Within MACE-MPA-0 (machine-learned potential), Au1 Ca2 Ga3 [Cm, no. 8] is found to have a volume of 22 Å³ per atom.
Ca1 Ge2 Ir1 Ru1 [I-4m2, no. 119] was studied in optB86b-vdW, where its volume equals 18 Å³ per atom.
Within MACE-MPA-0 (machine-learned potential), Ag1 Au1 Cs2 Te2 [Amm2, no. 38] is found to have a volume of 39 Å³ per atom.
Ge1 O4 V1 [I-4, no. 82] was studied in GGA-PBEsol, where its volume equals 18 Å³ per atom.
Within LDA, Al1 Bi1 O3 [R-3, no. 148] (remark: doubtful: it relaxed to a cell whose proportions differ from the given one's by over 8%) is found to have a volume of 13 Å³ per atom.
S1 Se1 Sn4 Te2 [R3m, no. 160] (+3.6% (11-20) biaxial strain) was studied in optB88-vdW, where its volume equals 33 Å³ per atom.
Al2 Nb1 Ti1 [Pmn2_1, no. 31] was studied in HSE06, where its volume equals 16 Å³ per atom.
Within r²SCAN, Au1 Sb1 Sn1 [P2_13, no. 198] is found to have a volume of 25 Å³ per atom.
Within GGA-PBEsol, ScGaAl2N4 [Cmmm] (at 16 GPa) is found to have a volume of 9 Å³ per atom.
Measurements on unstrained In2S3 (R-3c) find a volume of 21.83 Å³/atom (diffraction). Within WC, corundum-type indium sulfide (+1% (10-10) biaxial strain) is found to have a volume of 23 Å³ per atom.
Within PET-MAD-S 1.6 (machine-learned potential), Fr3ScF6 [I4/m] is found to have a volume of 24 Å³ per atom.
CdIn2S2Se2 [C2] was studied in GGA-PBEsol, where its volume equals 27 Å³ per atom.
C1 N1 Nb1 Ta1 [Imm2, no. 44] was studied in r²SCAN, where its volume equals 11 Å³ per atom.
Na1 Sc1 Se2 [I-42d, no. 122] was studied in PET-OMat-S+D3(BJ) (machine-learned potential) (remark: doubtful: it relaxed to a cell whose proportions differ from the given one's by over 8%), where its volume equals 27 Å³ per atom.
Within GGA-PBEsol, ScAlPAs [R3m] (+0.5% biaxial strain in the (11-20) plane) is found to have a volume of 24 Å³ per atom.
Co1 Cr2 [Fd-3m, no. 227] (-1.5% (111) biaxial strain) was studied in LDA, where its volume equals 11 Å³ per atom.